Computed values

Q: What does TASK give for a (001) surface slab of Au2SnBi (about 8 Å thick ({10-10} on the underlying hexagonal axes), with In for the outermost Bi)?
A: The calculated energy band gap is 0.00 eV.

Q: What does HSE06 hybrid DFT give for Mg2PbS3 (P-3m1)?
A: The calculated energy band gap is 1.86 eV.

Q: What does HSE06 hybrid DFT give for LaCo4B4(001) surface (P4_2/n) (5.6 Å film)?
A: The calculated energy band gap is 0.00 eV.

Task: estimate the TM result for Pt4Ag(001) surface (C2/m) (12.0 Å film).
Answer: calculated energy band gap 0.00 eV

Q: What does HSE03 give for anticotunnite cesium sulfide(001) surface (15.4 Å film)?
A: The calculated energy band gap is 2.00 eV.

Q: What does HISS give for Na5InO4 (Pmmn)?
A: The calculated energy band gap is 4.12 eV.

Task: estimate the HSE12s result for SnGeSe2S (P21).
Answer: calculated energy band gap 1.67 eV

Q: What does HSE12s give for Ti2NbIn(001) surface (Cmcm) (9.4 Å film)?
A: The calculated energy band gap is 0.00 eV.

Task: estimate the HSE06 hybrid DFT result for the (100) surface of Ta8Sn (I4/mmm) (4.9 Å film).
Answer: calculated energy band gap 0.00 eV

Task: estimate the DFT (PBEsol) result for the (11-20) surface of Ti3Ru4Zn (R-3m) (10.7 Å film).
Answer: calculated energy band gap 0.00 eV

Q: What does r2SCAN meta-GGA give for SrIrZnSn(11-20) surface (R3m) (4.4 Å film)?
A: The calculated energy band gap is 0.00 eV.

Q: What does HSE06 hybrid DFT give for ErAuSn (P63mc)?
A: The calculated energy band gap is 0.00 eV.

Q: What does HSE06 hybrid DFT give for the (100) surface of Rh2InSn (I4/mmm) (4.4 Å film)?
A: The calculated energy band gap is 0.00 eV.

Q: What does HSE06 hybrid DFT give for a (110)-oriented surface of dimolybdenum carbide (Mo2C) (Pbcn) (11.1 Å film)?
A: The calculated energy band gap is 0.00 eV.
In experiments on bulk Mo2C (alpha-Mo2C, orthorhombic, Pbcn), the band gap is 0 eV (a metal, no gap).

Q: What does HSE06 hybrid DFT give for RhAsTe (P213)?
A: The calculated energy band gap is 1.05 eV.

Q: What does r2SCAN meta-GGA give for PtNi2Si3 (R3m)?
A: The calculated energy band gap is 0.00 eV.

Q: What does HSE06 hybrid DFT give for the (100) surface of In3PAs2 (Imm2) (4.3 Å film)?
A: The calculated energy band gap is 2.32 eV.
As measured, bulk In3PAs2 (alloy, F-43m) has a band gap of 0.7 eV (0 K, transmission edge and photoluminescence).

Q: What does DFT (PBEsol) give for Cs2K2Zn4SbP3 (Cm) (remark: doubtful: the gap is so narrow that the bands may be crossed or inverted)?
A: The calculated energy band gap is 0.12 eV.

Q: What does HSE06 hybrid DFT give for SrScP(100) surface (P4/nmm) (16.6 Å film)?
A: The calculated energy band gap is 0.00 eV.

Q: What does BLYP+D3 give for LiLa2O3H(010) surface (Immm) (5.6 Å film)?
A: The calculated energy band gap is 1.77 eV.

Q: What does r²SCAN+rVV10 give for a (100)-oriented surface of titanium monotelluride (TiTe) (Pnma) (10.1 Å film)?
A: The calculated energy band gap is 0.00 eV.

Q: What does r2SCAN meta-GGA give for Pb4SnSSe4(010) surface (C2/m) (4.3 Å film)?
A: The calculated energy band gap is 1.66 eV.

Q: What does HSE06 hybrid DFT give for CaPd4Sn2 (I4/mcm)?
A: The calculated energy band gap is 0.00 eV.

Task: estimate the HISS result for Ti2AlC (R3m).
Answer: calculated energy band gap 0.00 eV
Experiment gives Ti2AlC (MAX phase, P63/mmc) a band gap of 0 eV (a metal, no gap).